{"formula": "cooperite (platinum(II) sulfide)", "case": "-0.75% (001) biaxial strain", "xc": "PBEsol", "hole mass (harmonic mean over directions) [m_e]": 0.311, "energy relative to the unstrained cell [meV/atom]": 1.240, "mean in-plane stress, positive in tension [GPa]": -1.179}
{"formula": "A15 niobium-germanium", "case": "-0.5% (111) biaxial strain", "xc": "HSE06", "calculated band gap [eV]": 0.00, "observed": "unstrained Nb3Ge (A15, Pm-3n): band gap = 0 eV (a metal, no gap)"}
{"formula": "Cd2 Ge1 O6 Si1", "sg": "R-3, No. 148", "case": "R-3 atomic arrangement with 100% mixed pairs", "xc": "r2SCAN", "energy relative to the R3 order [meV/atom]": 0.690}
{"formula": "Ge3 N2 Sc8 Sn1", "sg": "Amm2, No. 38", "xc": "PET-OMat-S (machine-learned potential)", "formation energy [eV/atom]": -1.08}
{"formula": "Pt8 Ti1", "sg": "I4/mmm, No. 139", "case": "under uniaxial strain of -1% in the [110] direction", "xc": "r2SCAN", "lattice constant a [Å]": 8.331, "lattice constant c [Å]": 3.933, "density [g/cm³]": 19.57, "mean distance to the nearest neighbour [Å]": 2.721, "shortest distance from Pt to its first shell of neighbours [Å]": 2.701, "longest distance from Pt to its first shell of neighbours [Å]": 2.865, "observed": "unstrained Pt8 Ti1 (I4/mmm): a = 8.312, c = 3.897 Å (diffraction)"}
{"formula": "Pb3 S5 Zn2", "sg": "I-4m2, No. 119", "xc": "MS-PBEl", "volume [Å³/atom]": 28.6}
{"formula": "Hg3 Mg2 S6 Zn1", "sg": "P3m1, No. 156", "xc": "PBEsol", "lowest optical phonon at the zone centre (negative if imaginary) [cm⁻¹]": 18.32}
{"formula": "As2 Mg2 P1 Sb1 Si2", "sg": "P1, No. 1", "xc": "SevenNet-0 (machine-learned potential)", "bulk modulus [GPa]": 56}
{"formula": "Sr2Bi2S7", "sg": "Imma", "xc": "HLE17", "density of states within about 0.4 eV of the Fermi level [states/eV per atom]": 0.268}
{"formula": "Fe3 Pt1", "sg": "Immm, No. 71", "xc": "EAM (force field)", "volume [Å³/atom]": 11.6, "observed": "Fe3 Pt1 (Pm-3m): volume = 12.97 Å³/atom (diffraction)"}
{"formula": "Br2 I1 Sc1", "sg": "C2/m, No. 12", "xc": "rev-vdW-DF2", "hole mass (harmonic mean over directions) [m_e]": 0.695}
{"formula": "Cd1 Hg2 S2 Se1", "sg": "R3m, No. 160", "xc": "PET-OMAD-S (machine-learned potential)", "volume [Å³/atom]": 26.2}